DFT results

Compound  Space group  Case  Method  Remark  Result  observed
tetragonal Ni4Ta3  I4/mmm  -1.6% (110) biaxial strain  r2SCAN meta-GGA  -  lattice constant a 3.137 Å; lattice parameter c 19.07 Å; theoretical density 13.77 g/cc; average distance from each atom to its closest neighbor 2.534 Å; shortest Ta–neighbor distance in the first coordination shell 2.533 Å; distance from Ta to its farthest first-shell neighbor 3.137 Å  -
tetragonal Ga3Mn2  P4/m  ISPIN = 1  DFT (PBEsol)  -  lattice constant a 6.364 Å; lattice parameter c 3.179 Å; theoretical density 8.228 g/cc; average distance from each atom to its closest neighbor 2.471 Å  -
Hf5Zn3  P4/mmm  -1% biaxial strain in the (001) plane  r2SCAN meta-GGA  -  lattice constant a 3.196 Å; lattice parameter c 14.76 Å; theoretical density 11.99 g/cc; average distance from each atom to its closest neighbor 2.871 Å; shortest Zn–neighbor distance in the first coordination shell 2.847 Å; distance from Zn to its farthest first-shell neighbor 3.196 Å  -
tetragonal GaBiO3  P4mm  -  HSE06+D3  -  lattice constant a 3.655 Å; lattice parameter c 4.758 Å; theoretical density 8.535 g/cc; average distance from each atom to its closest neighbor 1.966 Å  -
γ-tellurium(IV) oxide  P2_12_12_1  +1% [001] uniaxial strain  HSE06 hybrid DFT  -  lattice constant a 4.476 Å; lattice parameter b 4.915 Å; lattice parameter c 8.958 Å; theoretical density 5.378 g/cc; average distance from each atom to its closest neighbor 1.862 Å; shortest O–neighbor distance in the first coordination shell 1.849 Å  TeO2 (P212121): a = 4.351, b = 4.898, c = 8.576 Å (diffraction, on the paper's own axes); unstrained TeO2 (tetragonal, P41212): density 5.99 g/cm³ (298 K, X-ray density)
tetragonal AgCo4Ti5  P4/mmm  +0.5% [110] uniaxial strain  DFT (PBEsol)  -  lattice constant a 2.899 Å; lattice parameter c 15.98 Å; theoretical density 7.207 g/cc; average distance from each atom to its closest neighbor 2.559 Å; shortest Ag–neighbor distance in the first coordination shell 2.871 Å; distance from Ag to its farthest first-shell neighbor 2.899 Å  -
monoclinic C34H28N4  C2/m  at 6 gigapascals  r2SCAN+D3(BJ)  -  lattice constant a 18.23 Å; lattice parameter b 5.985 Å; lattice parameter c 11.60 Å; theoretical density 1.621 g/cc; average distance from each atom to its closest neighbor 1.159 Å; shortest N–neighbor distance in the first coordination shell 1.150 Å  C34H28N4 (C2/m): b = 6.837 Å (single crystal, 296 K, single-crystal X-ray diffraction, on the paper's own axes)
TaNb2VN4  Pmm2  +1% biaxial strain in the (001) plane  r2SCAN meta-GGA  -  lattice constant a 2.938 Å; lattice parameter b 5.711 Å; lattice parameter c 4.991 Å; theoretical density 9.393 g/cc; average distance from each atom to its closest neighbor 2.180 Å; shortest V–neighbor distance in the first coordination shell 2.169 Å  -
monoclinic Al4Ga2InSc3N10  C2  -  HSE06 hybrid DFT  -  lattice constant a 4.586 Å; lattice parameter b 23.19 Å; lattice parameter c 4.585 Å; theoretical density 4.339 g/cc; average distance from each atom to its closest neighbor 1.970 Å; interaxial angle β in the conventional cell 90.05 deg  -
hexagonal Mo3WS4Te4  P-6m2  -  r2SCAN+D3(BJ)  -  lattice constant a 3.335 Å; lattice parameter c 26.58 Å; theoretical density 7.204 g/cc; average distance from each atom to its closest neighbor 2.566 Å  -
hexagonal HgTe (mercury(II) telluride)  P6_3/mmc  at 0.5 gigapascals  DFT (PBEsol)  doubtful: the k-mesh, or the interpolation on it, may be too coarse  lattice constant a 4.844 Å; lattice parameter c 6.515 Å; average distance from each atom to its closest neighbor 2.797 Å; shortest Te–neighbor distance in the first coordination shell 2.797 Å; distance from Te to its farthest first-shell neighbor 2.797 Å  -
monoclinic C29H23OP  Cc  at 0.5 gigapascals  rVV10  -  lattice constant a 15.47 Å; lattice parameter b 9.486 Å; lattice parameter c 14.91 Å; theoretical density 1.333 g/cc; average distance from each atom to its closest neighbor 1.150 Å; shortest O–neighbor distance in the first coordination shell 1.513 Å  C29H23OP (Cc): a = 15.88, b = 9.954, c = 15.133 Å (single crystal, 273 K, single-crystal X-ray diffraction, on the paper's own axes)
monoclinic PtZrSe3Te  Cm  at 0.5 gigapascals  r2SCAN+D3(BJ)  -  lattice constant a 14.11 Å; lattice parameter b 3.743 Å; lattice parameter c 6.267 Å; theoretical density 7.238 g/cc; average distance from each atom to its closest neighbor 2.580 Å; shortest Se–neighbor distance in the first coordination shell 2.530 Å  -
W3MoS8  Imm2  at 8 GPa  r2SCAN+D3(BJ)  -  lattice constant a 3.112 Å; lattice parameter b 23.14 Å; lattice parameter c 5.390 Å; theoretical density 7.733 g/cc; average distance from each atom to its closest neighbor 2.381 Å; shortest W–neighbor distance in the first coordination shell 2.376 Å  -
TaMo2Te6  C2/m  -  r2SCAN+rVV10  -  lattice constant a 15.52 Å; lattice parameter b 3.570 Å; lattice parameter c 9.649 Å; theoretical density 7.954 g/cc; average distance from each atom to its closest neighbor 2.701 Å; interaxial angle β in the conventional cell 117.2 deg  -
Ag2ZnSnS4  I-42m  at 3 GPa  HSE06 hybrid DFT  -  lattice constant a 5.413 Å; lattice parameter c 12.09 Å; theoretical density 4.952 g/cc; average distance from each atom to its closest neighbor 2.387 Å; shortest Sn–neighbor distance in the first coordination shell 2.392 Å; distance from Sn to its farthest first-shell neighbor 2.392 Å  Ag2ZnSnS4 (pirquitasite, I-4) at ambient pressure: density 4.822 g/cm³ (X-ray density, natural mineral); Ag2ZnSnS4 (pirquitasite, stannite type, I-42m) at ambient pressure: a = 5.786, c = 10.829 Å
rhombohedral ordered Mg0.25Hg0.75S  R3m  +3% (11-20) biaxial strain  r2SCAN meta-GGA  -  lattice constant a 4.217 Å; lattice parameter c 41.75 Å; theoretical density 6.028 g/cc; average distance from each atom to its closest neighbor 2.546 Å; shortest S–neighbor distance in the first coordination shell 2.485 Å; distance from S to its farthest first-shell neighbor 2.603 Å  -
In5AsAlP7  R3m  -2% biaxial strain in the (0001) plane  r2SCAN meta-GGA  -  lattice constant a 4.108 Å; lattice parameter c 68.38 Å; theoretical density 4.450 g/cc; average distance from each atom to its closest neighbor 2.463 Å; shortest As–neighbor distance in the first coordination shell 2.326 Å; distance from As to its farthest first-shell neighbor 2.382 Å  -
monoclinic SnPb3Te4  C2/m  +1% (001) biaxial strain  r2SCAN meta-GGA  -  lattice constant a 15.39 Å; lattice parameter b 4.638 Å; lattice parameter c 7.897 Å; theoretical density 7.476 g/cc; average distance from each atom to its closest neighbor 3.232 Å; shortest Te–neighbor distance in the first coordination shell 3.209 Å  -
rhombohedral Co7Mo6  R-3m  -  r2SCAN meta-GGA  -  lattice constant a 4.756 Å; lattice parameter c 25.56 Å; theoretical density 9.834 g/cc; average distance from each atom to its closest neighbor 2.469 Å; shortest Co–neighbor distance in the first coordination shell 2.357 Å; distance from Co to its farthest first-shell neighbor 2.845 Å  a = 4.762, c = 25.61 Å (μ)
trigonal IrRu2O6  P-3m1  -0.8% (0001) biaxial strain  r2SCAN meta-GGA  -  lattice constant a 3.418 Å; lattice parameter c 8.342 Å; theoretical density 9.649 g/cc; average distance from each atom to its closest neighbor 2.078 Å; shortest Ru–neighbor distance in the first coordination shell 2.079 Å; distance from Ru to its farthest first-shell neighbor 2.108 Å  -
Ir2AlInO8  P-1  -  r2SCAN meta-GGA  -  lattice constant a 4.599 Å; lattice parameter b 5.477 Å; lattice parameter c 5.524 Å; theoretical density 8.354 g/cc; average distance from each atom to its closest neighbor 1.922 Å  -
C6H16O14  P-1  at 0.5 GPa  HSE06+D3  -  lattice constant a 6.071 Å; lattice parameter b 6.877 Å; lattice parameter c 7.183 Å; theoretical density 2.032 g/cc; average distance from each atom to its closest neighbor 1.049 Å; shortest H–neighbor distance in the first coordination shell 0.971 Å  -
BiSeO  I4/mmm  -  r2SCAN meta-GGA  -  lattice constant a 3.994 Å; lattice parameter c 15.54 Å; theoretical density 8.144 g/cc; average distance from each atom to its closest neighbor 2.353 Å  -